## Ba2SrTi3O9 (space group P3m1)
GGA-PBE results
lattice parameter a: 5.693 Å
cell length c: 7.013 Å
density ρ: 5.483 g/cm^3
mean distance to the closest neighbouring atom: 2.056 Å

## In5PAs2Sb2 (space group Imm2, no. 44), +1.5% biaxial strain parallel to (001)
GGA-PBE results
maximum distance from Sb to its first-shell neighbors: 2.876 Å
(001) out-of-plane strain: -1.591 %

## GaB5N4As2 (space group P3m1, no. 156)
GFN1-xTB (tight binding) results
lowest optical-branch frequency at the BZ center (negative for an imaginary mode): -30.69 cm⁻¹

## hexagonal Nb5Si3, -2% biaxial strain parallel to (11-20)
PET-MAD-S 1.6 (machine-learned potential) results
V/N: 15.8 Å³ per atom
lab value: unstrained Nb5Si3 (I4/mcm): volume = 15.91 Å³/atom (diffraction)

## K4Cl3Br (space group R-3m, no. 166), +1% biaxial strain parallel to (0001)
PBE+D3 results
harmonic average of the effective mass of holes over crystal directions: 2.436 m_e
ΔE vs. the undeformed cell: 0.487 meV per atom
mean in-plane normal stress in the tension-positive convention: 0.234 GPa

## Fe2Co2N (space group P4/mmm, no. 123), -2.4% biaxial strain parallel to (001)
LAK results
net spin moment: 1.80 Bohr magnetons per atom

## AuGaOTe (space group R3m, no. 160), at a pressure of 2 GPa
rSCAN results
calculated VBM–CBM gap: 0.00 eV

## Pt2InAs (space group Pmn21, no. 31)
DFT-LDA results
lattice parameter a: 3.696 Å
b lattice parameter: 6.235 Å
cell length c: 6.060 Å
density ρ: 13.79 g/cm^3
mean distance to the closest neighbouring atom: 2.558 Å

## InGaPAs (space group R3m, no. 160), ε_[0001] = +0.75%, uniaxial
GGA-PBEsol results
V/N: 24.1 Å³ per atom

## MgZnGaAl3O8 (space group R3m, no. 160), -0.8% biaxial strain parallel to (0001)
HSE06@PBE results
calculated smallest valence-to-conduction band gap at the same k-point: 5.865 eV

## CrNbO4 (space group I-4m2, no. 119), +3% biaxial strain parallel to (001)
LDA+U results
largest local spin magnetic moment μ_spin: 2.833 Bohr magnetons

## WRuO4 (space group Cmmm, no. 65)
rev-vdW-DF2 results
density of states within about 0.2 eV of the Fermi energy: 0.460 states/eV per atom